LMBJ gives monoclinic SrAl₄S₇ (#15) (+2% strain along the [010] axis, no transverse cell relaxation) a theoretical smallest direct gap of 3.924 eV.
DFT-r2SCAN predicts that hexagonal CsAcSe₂ (#194) (cell parameters taken from CsAcS₂) (remark: without LO-TO splitting) has a maximum zone-center phonon frequency (no LO-TO splitting) of 183 cm⁻¹.
r²SCAN+SOC predicts that Ge3Si2 (R-3m) has a theoretical electronic band gap of 0.59 eV. Experiment gives Si0.4Ge0.6 (alloy, amorphous) an optical gap of 1.53 eV (film, hydrogenated (about 10 at.% H), E04 gap (absorption 10^4 cm-1), photothermal deflection spectroscopy).
DFT (LDA) gives tetragonal Sc₃Pd₂Ni (#123) (-1% axial strain in the [110] direction) a V/N of 16.1 Å³ per atom.
B1WC predicts that Gd3RbK2S6 (C2/m) has a theoretical electronic band gap of 2.93 eV.
TASK gives tetragonal MgAg₂GeO₄ (#82) an electron effective mass of 0.36 mₑ.
DFT-PBEsol predicts that orthorhombic Ga₂Al₂As₃Sb (#35) (+2% axial strain in the [010] direction) has a V/N of 24.5 Å³ per atom.
DFT-r2SCAN predicts that tetragonal bismuth oxytelluride (#139) has a ρ_calc of 9.409 g/cm³, an average nearest-neighbour interatomic distance of 2.564 Å, a lattice parameter a of 3.993 Å, a lattice parameter c of 12.79 Å and an average Bi-site bond length (4 nearest neighbors) of 2.345 Å. In experiments on it, a = 3.98, c = 12.7 Å (tetragonal layered).
DFT-PBEsol predicts that trigonal TiSi₃C₄ (#156) (+1.6% axial strain in the [0001] direction) has an E(ε) − E(0) of 3.617 meV/atom and a uniaxial stress (tension positive) of 6.664 GPa.
PBEsol+D3 predicts that monoclinic methane (#15) (under an applied pressure of 2 GPa) has a theoretical smallest direct gap of 7.927 eV.
EAM (force field) predicts that Au6Pd (P4/mmm) has a V/N of 17.9 Å³ per atom.
DFT-PBEsol gives rhombohedral ScCuS₂ (#166) an E_form of -1.22 eV per atom.
DFT-r2SCAN predicts that orthorhombic Pt₅Tl (#65) (remark: without LO-TO splitting) has a maximum zone-center phonon frequency (no LO-TO splitting) of 168 cm⁻¹.
DFT (LDA) predicts that HfRhBi (F-43m) has an electron effective mass of 0.17 mₑ.
r²SCAN+rVV10 predicts that tetragonal SrPb₃O₄ (#107) has an E_form of -1.64 eV per atom.
r²SCAN+D3(BJ) predicts that trigonal CsZnBiBr₆ (#149) has a V/N of 38.9 Å³ per atom.
OFR2 predicts that trigonal Co₂AlGe₂ (#164) has a V/N of 13.2 Å³ per atom.
LC-ωPBE gives monoclinic Cs₃RbAg₂Bi₂ (#6) a theoretical smallest direct gap of 5.279 eV, a Hill shear modulus of 6.33 GPa, a Hill Young's modulus EH of 16.69 GPa, a Poisson's ratio νH in the Hill approximation of 0.319, an aggregate compressional wave velocity VP of 2.085 km/s and an aggregate shear-wave velocity VS of 1.075 km/s.
DFT-PBEsol gives Pd3MgIn2 (P-3m1) a ρ_calc of 9.542 g/cm³, an average nearest-neighbour interatomic distance of 2.763 Å, a lattice parameter a of 4.553 Å, a lattice parameter c of 5.557 Å, an average distance from In to its 8 nearest neighbors of 2.782 Å and an average distance from Mg to its 8 nearest neighbors of 2.793 Å.
DFT-r2SCAN gives InAlTe2 (C2/m) a mean density of states in a window of roughly ±0.4 eV centred on EF of 0.203 states/eV per atom and a highest zone-center phonon frequency of the computed cell of 260.6 cm⁻¹.
DFT-PBEsol gives orthorhombic Hf₂TiAlC₄ (#47) an E_form of -0.48 eV per atom.
GFN1-xTB (tight binding) gives In2GaAl2P5 (I-4m2) (remark: without LO-TO splitting) a maximum zone-center phonon frequency (no LO-TO splitting) of 386 cm⁻¹.
HSE06+D3(BJ) gives monoclinic La₄Ge₂Br₃Cl (#8) a theoretical smallest direct gap of 0.725 eV and a reciprocal of the direction-averaged inverse hole effective mass of 0.745 mₑ.
DFT-r2SCAN predicts that tetragonal HfZrBi (#139) has a lowest zone-center optical phonon frequency (negative if imaginary) of 50.80 cm⁻¹.